{"formula": "AlBNSb", "sg": "P-6m2", "xc": "PET-MAD-S 1.6+D3(BJ) (machine-learned potential)", "elastic constant C44 [GPa]": 10.90, "Poisson's ratio (Hill average)": 0.263}
{"formula": "cesium lead magnesium bromide (Cs2PbMgBr6)", "sg": "P4/mmm", "xc": "PET-OMat-S (machine-learned potential)", "elastic constant C44 [GPa]": 5.47, "Poisson's ratio (Hill average)": 0.305, "longitudinal speed of sound in a polycrystal [km/s]": 2.735, "transverse speed of sound in a polycrystal [km/s]": 1.447, "elastic Debye temperature [K]": 142.9}
{"formula": "indium copper gallium oxide (InCuGa2O4)", "sg": "P-6m2", "xc": "SevenNet-l3i5+D3(BJ) (machine-learned potential)", "elastic constant C44 [GPa]": 20.30, "Poisson's ratio (Hill average)": 0.315, "longitudinal speed of sound in a polycrystal [km/s]": 5.363, "transverse speed of sound in a polycrystal [km/s]": 2.788, "elastic Debye temperature [K]": 405.7}
{"formula": "CdMnTe2", "sg": "R3m", "xc": "PBE", "remark": "not the ground state", "elastic constant C44 [GPa]": 10.91, "largest spin moment on one atom [μB]": 4.318, "Poisson's ratio (Hill average)": 0.348, "longitudinal speed of sound in a polycrystal [km/s]": 3.230, "transverse speed of sound in a polycrystal [km/s]": 1.559, "elastic Debye temperature [K]": 161.0}
{"formula": "HgSiNP", "sg": "P3m1", "xc": "PET-OMat-S (machine-learned potential)", "elastic constant C44 [GPa]": 18.62}
{"formula": "CuCo7", "sg": "P4/mmm", "xc": "PET-OMat-S (machine-learned potential)", "elastic constant C44 [GPa]": 131.2}
{"formula": "zirconium molybdenum nitride (ZrMoN2)", "sg": "P-6m2", "xc": "PET-OMat-S (machine-learned potential)", "elastic constant C44 [GPa]": 119.3, "Poisson's ratio (Hill average)": 0.308, "longitudinal speed of sound in a polycrystal [km/s]": 7.176, "transverse speed of sound in a polycrystal [km/s]": 3.778, "elastic Debye temperature [K]": 566.5}
{"formula": "tantalum carbide (Ta5C6)", "sg": "P6_3/mcm", "xc": "PET-OMat-S (machine-learned potential)", "elastic constant C44 [GPa]": 127.3}
{"formula": "tin germanide (SnGe)", "sg": "P6_3mc", "xc": "MACE-MPA-0 (machine-learned potential)", "elastic constant C44 [GPa]": 20.57}
{"formula": "hafnium aluminum carbide (Hf4AlC3)", "sg": "P6_3/mmc", "xc": "PET-OMAD-S (machine-learned potential)", "elastic constant C44 [GPa]": 114.6}
{"formula": "sodium titanium bismuth oxide (NaTi4BiO8)", "sg": "R3m", "xc": "SevenNet-0 (machine-learned potential)", "elastic constant C44 [GPa]": 12.24, "Poisson's ratio (Hill average)": 0.399, "longitudinal speed of sound in a polycrystal [km/s]": 5.443, "transverse speed of sound in a polycrystal [km/s]": 2.235, "elastic Debye temperature [K]": 325.8}
{"formula": "Sn3S4Se2", "sg": "P3m1", "xc": "MACE-MPA-0+D3(BJ) (machine-learned potential)", "elastic constant C44 [GPa]": 9.77, "Poisson's ratio (Hill average)": 0.249}
{"formula": "CsY2CAs", "sg": "P4mm", "xc": "PET-OMat-S (machine-learned potential)", "elastic constant C44 [GPa]": 5.26, "Poisson's ratio (Hill average)": 0.272}
{"formula": "vanadium tantalum carbide (VTaC2)", "sg": "P-6m2", "xc": "SevenNet-l3i5 (machine-learned potential)", "elastic constant C44 [GPa]": 76.55, "Poisson's ratio (Hill average)": 0.375}
{"formula": "HgCdSe2", "sg": "P63mc", "xc": "PBEsol", "elastic constant C44 [GPa]": 12.08, "Poisson's ratio (Hill average)": 0.373, "longitudinal speed of sound in a polycrystal [km/s]": 3.219, "transverse speed of sound in a polycrystal [km/s]": 1.448, "elastic Debye temperature [K]": 158.9}
{"formula": "rock-salt NbC", "sg": "Fm-3m", "expt.": "C44 = 150 GPa (rock salt, single crystal), Poisson's ratio = 0.22 (experiment of Brown et al. 1966), Debye temperature = 761 K (NaCl type, calorimetric)", "xc": "PBEsol", "elastic constant C44 [GPa]": 173.8, "Poisson's ratio (Hill average)": 0.227, "longitudinal speed of sound in a polycrystal [km/s]": 8.767, "transverse speed of sound in a polycrystal [km/s]": 5.211, "elastic Debye temperature [K]": 772.4}
{"formula": "ZrTiNb2N4", "sg": "R3m", "xc": "PET-OMat-S (machine-learned potential)", "elastic constant C44 [GPa]": 163.8, "Poisson's ratio (Hill average)": 0.309, "longitudinal speed of sound in a polycrystal [km/s]": 7.556, "transverse speed of sound in a polycrystal [km/s]": 3.972, "elastic Debye temperature [K]": 595.3}
{"formula": "Ag", "expt.": "C44 = 45.4 GPa (cubic, 298 K), Poisson's ratio = 0.38 (bulk), longitudinal speed of sound = 3650 m/s (298 K), transverse speed of sound = 1.656 km/s (298 K, quasi-isotropic), Debye temperature = 226 K", "xc": "r²SCAN", "elastic constant C44 [GPa]": 45.84, "Poisson's ratio (Hill average)": 0.369, "longitudinal speed of sound in a polycrystal [km/s]": 3.737, "transverse speed of sound in a polycrystal [km/s]": 1.702, "elastic Debye temperature [K]": 220.8}
{"formula": "Mg4HfSiO8", "sg": "F-43m", "xc": "PBEsol", "elastic constant C44 [GPa]": 81.00, "Poisson's ratio (Hill average)": 0.304, "longitudinal speed of sound in a polycrystal [km/s]": 7.235, "transverse speed of sound in a polycrystal [km/s]": 3.840, "elastic Debye temperature [K]": 583.9}
{"formula": "indium gallium aluminum nitride (InGa3Al2N6)", "sg": "P-4m2", "xc": "MACE-MPA-0 (machine-learned potential)", "elastic constant C44 [GPa]": 123.6}
{"formula": "Sb2S3", "sg": "R-3m", "xc": "PET-OMat-S+D3(BJ) (machine-learned potential)", "elastic constant C44 [GPa]": 20.93, "Poisson's ratio (Hill average)": 0.280}
{"formula": "rock-salt ScBi", "sg": "Fm-3m", "xc": "r²SCAN", "elastic constant C44 [GPa]": 25.93, "Poisson's ratio (Hill average)": 0.260, "longitudinal speed of sound in a polycrystal [km/s]": 3.804, "transverse speed of sound in a polycrystal [km/s]": 2.168, "elastic Debye temperature [K]": 238.6}
{"formula": "Ta3Ni4 intermetallic", "sg": "R-3", "xc": "EAM (force field)", "elastic constant C44 [GPa]": 69.74}
{"formula": "MnGeO3", "sg": "R3c", "expt.": "MnGeO3 (ilmenite structure, R-3): longitudinal speed of sound = 6.96 km/s (polycrystal), transverse speed of sound = 3.61 km/s (polycrystal); MnGeO3 (orthopyroxene (enstatite type), Pbca): Debye temperature = 230 K (calorimetric, from heat capacity between 15.6 and 29 K)", "xc": "PET-OMat-S (machine-learned potential)", "remark": "not the ground state", "elastic constant C44 [GPa]": 80.23, "Poisson's ratio (Hill average)": 0.270, "longitudinal speed of sound in a polycrystal [km/s]": 7.131, "transverse speed of sound in a polycrystal [km/s]": 4.005, "elastic Debye temperature [K]": 608.3}
{"formula": "fluorite-type CoSi2", "sg": "Fm-3m", "expt.": "C44 = 84 GPa (single crystal, 298 K, ultrasonic)", "xc": "PBEsol", "elastic constant C44 [GPa]": 92.11}
{"formula": "copper zinc oxide (CuZnO2)", "sg": "P-6m2", "xc": "MACE-MPA-0 (machine-learned potential)", "remark": "doubtful: the cell is unstable against strain in DFT", "elastic constant C44 [GPa]": 51.34}
{"formula": "copper gallium tin nitride (CuGa2SnN4)", "sg": "P-6m2", "xc": "PET-MAD-S 1.6 (machine-learned potential)", "elastic constant C44 [GPa]": 68.77}
{"formula": "In2Cu intermetallic", "sg": "Fm-3m", "xc": "PBEsol", "elastic constant C44 [GPa]": 32.83, "Poisson's ratio (Hill average)": 0.303, "longitudinal speed of sound in a polycrystal [km/s]": 3.784, "transverse speed of sound in a polycrystal [km/s]": 2.010, "elastic Debye temperature [K]": 244.5}
{"formula": "rutile TiO2", "expt.": "C44 = 124 GPa, Poisson's ratio = 0.278 (rutile), longitudinal speed of sound = 9.27 km/s (rutile, polycrystal), transverse speed of sound = 5.04 km/s (rutile), Debye temperature = 740 K (rutile, 298 K, calorimetric, heat capacity)", "xc": "PET-OMat-S (machine-learned potential)", "elastic constant C44 [GPa]": 116.4, "Poisson's ratio (Hill average)": 0.276, "longitudinal speed of sound in a polycrystal [km/s]": 9.297, "transverse speed of sound in a polycrystal [km/s]": 5.172, "elastic Debye temperature [K]": 778.2}
{"formula": "chromium vanadium nitride (Cr4VN5)", "sg": "R-3m", "xc": "PET-OMat-S (machine-learned potential)", "elastic constant C44 [GPa]": 148.3, "Poisson's ratio (Hill average)": 0.273, "longitudinal speed of sound in a polycrystal [km/s]": 7.957, "transverse speed of sound in a polycrystal [km/s]": 4.444, "elastic Debye temperature [K]": 713.9}
{"formula": "InGa3Sb3As", "sg": "P3m1", "xc": "PBEsol", "elastic constant C44 [GPa]": 22.35, "Poisson's ratio (Hill average)": 0.275, "Vickers hardness (empirical estimate) [GPa]": 4.039, "longitudinal speed of sound in a polycrystal [km/s]": 3.940, "transverse speed of sound in a polycrystal [km/s]": 2.195, "elastic Debye temperature [K]": 238.0}
{"formula": "rock-salt TaC", "sg": "Fm-3m", "expt.": "C44 = 153 GPa (B1, single crystal, ultrasonics)", "xc": "r2SCAN+rVV10", "elastic constant C44 [GPa]": 190.8}